According to HSEsol+SOC, the (100) surface of MoPt2 (space group Immm) (9.6 Å film) has a mean density of states in a window of roughly ±0.2 eV centred on E<sub>F</sub> of 0.411 states/eV per atom.
At the r²SCAN+D3(BJ) level, a HfZr<sub>2</sub>TiN<sub>4</sub>(010) slab (space group C2/m) (7.9 Å thick) shows a calculated band-gap energy of 0.0 eV.
At the HSE06 level, a neutral Ge-on-Si antisite (site 1 of 8) in SnGe5Si8 (space group R3m) (42-atom cell, from the pure elements) (remark: doubtful: it includes the strain energy of another functional's geometry) shows a formation energy of 0.0 eV.
At the HSE06 level, a RuIrCo<sub>4</sub>(010) slab (space group Amm2) (6.5 Å thick) (remark: doubtful) shows a work function of 4.3 eV.
At the SCAN level, the neutral point defect Pb<sub>Se</sub> (site 3 of 3) in Pb<sub>5</sub>SSe<sub>3</sub>Te (space group Cm) (simulation box of 30 atoms) shows a net μ<sub>spin</sub> per cell of 2 μB and a maximum atom-resolved spin moment of 0.322 μB.
According to r²SCAN, Mn<sub>4</sub>SiGe<sub>3</sub> (space group R3) (remark: doubtful) has an average volume per atom of 13 Å^3/atom.
At the PBEsol level, the point defect Sb<sub>Al</sub> (site 1 of 3) in MoAl<sub>5</sub> (space group P6<sub>3</sub>22) (1 of 30 replaced) shows a unit cell dimension a of 4.913 angstrom, a unit-cell parameter c of 8.847 angstrom, a mean distance between the dopant and its 12 nearest neighbours of 2.862 angstrom and a per-atom volume change ΔV/V<sub>0</sub> of 1.682 %.
According to TASK, a 2D sheet of UO<sub>2</sub>Cl has a maximum atom-resolved spin moment of 1.144 μB.
At the r²SCAN level, Mg3Zn3SeO5 (space group R32) shows a hole effective mass m<sub>h</sub>* harmonically averaged over directions of 1.263 m_0.
At the PBEsol level, Mo<sub>2</sub>Sn<sub>3</sub>Te<sub>10</sub> (space group C2/m) shows a theoretical density of 7.150 g/cm3, a mean NN distance of 2.787 angstrom, a unit cell dimension a of 14.91 angstrom, a lattice constant b of 3.691 angstrom, a unit-cell parameter c of 15.86 angstrom and an interaxial angle β in the conventional cell of 103.8 deg.
At the r²SCAN level, the point defect Cd<sub>Au</sub> in K<sub>3</sub>Au<sub>3</sub>As<sub>2</sub> (space group R-3m) (1 of 12 replaced) shows a unit cell dimension a of 6.155 angstrom, a unit-cell parameter c of 20.47 angstrom, a mean distance between the dopant and its 2 nearest neighbours of 2.588 angstrom and a per-atom volume change ΔV/V<sub>0</sub> of 0.271 %.
According to AM05, an YNbN<sub>2</sub>(100) slab (space group Pnma) (8.4 Å thick) (remark: doubtful: the gap is so narrow that the bands may be crossed or inverted) has a calculated minimum direct band gap of 0.231 eV.
At the HSE06 level, Ca<sub>6</sub>PdAu<sub>5</sub> (space group Cmmm) shows a mean density of states in a window of roughly ±0.4 eV centred on E<sub>F</sub> of 0.489 states/eV per atom.
At the HSE06 level, a Ta<sub>3</sub>W(0001) slab (space group R-3m) (3.8 Å thick) shows a calculated band-gap energy of 0.0 eV.
According to HSE06, the (001) surface of NpSi (space group Cmcm) (13.6 Å film) (remark: doubtful: it includes the strain energy of another functional's geometry) has a specific surface energy of 1.3 J/m^2.
According to HSE06, a neutral Ga vacancy in Pt2CuGa (space group P4/mmm) (32-atom cell) has a mean density of states in a window of roughly ±0.4 eV centred on E<sub>F</sub> of 0.221 states/eV per atom.
According to BEEF-vdW, SrAg<sub>2</sub>S<sub>2</sub> (space group I4/mmm) has an average volume per atom of 22 Å^3/atom.
According to B3LYP, the point defect F<sub>O</sub> (site 2 of 4) in iron(III) niobate (space group C2/m) (1 of 24 replaced) (remark: not the ground state) has a calculated HOMO-LUMO energy gap ΔE<sub>HL</sub> of 1.431 eV, a net μ<sub>spin</sub> per cell of 29 μB and a maximum atom-resolved spin moment of 4.075 μB.
According to HSE06, Cd substituting for Nb in wolframite-type ScNbO4 (space group P2/c) (1 in 4) has a calculated widest band gap in the vicinity of the Fermi level of 2.824 eV, a calculated HOMO-LUMO energy gap ΔE<sub>HL</sub> of 0.716 eV, a net μ<sub>spin</sub> per cell of 3 μB and a maximum atom-resolved spin moment of 0.719 μB. When ScNbO4 (P2/c) is measured, the optical gap is 4.8 eV (from a fit with excitons, not a Tauc plot, at room temperature, by diffuse reflectance, on a powder).
According to PET-OMat-S (machine-learned potential), the point defect P<sub>Sb</sub> in SbTe<sub>5</sub> (space group P2/m) (1 of 4 replaced) has a substitutional energy of 0.9 eV.
According to PET-MAD-S 1.6 (machine-learned potential), Ca<sub>3</sub>Zn<sub>3</sub>Cd (space group Imm2) has a Voigt–Reuss–Hill shear modulus of 16.99 GPa, a VRH Young's modulus of 43.92 GPa, a highest Gamma-point phonon wavenumber of the calculated cell of 188.1 cm-1, a Ca<sub>3</sub>Zn<sub>4</sub>–Ca<sub>3</sub>Cd<sub>4</sub> mixing energy (Immm endmembers as reference) of 20.34 meV/atom, a Poisson's ratio (Voigt–Reuss–Hill average) of 0.293 and an aggregate compressional wave velocity V<sub>P</sub> of 3.776 km s⁻¹.
At the PET-MAD-S 1.6 (machine-learned potential) level, Mg4Cd4S4Te3Se (space group I4/mmm) (remark: doubtful: the cell and its end members may not have kept one structure) shows a MgCdSSe–MgCdSTe mixing energy (P4/mmm endmembers as reference) of 7.108 meV/atom.
At the r²SCAN+rVV10 level, Mn<sub>2</sub>ReCdGe<sub>2</sub> (space group Cccm) shows a net magnetic moment μ of 1.2 Bohr magnetons per atom.
According to MACE-MPA-0 (machine-learned potential), the (001) surface of TiPd4Ni3Ge4 (space group P-42m) (19.2 Å film) has a specific surface energy of 0.9 J/m^2.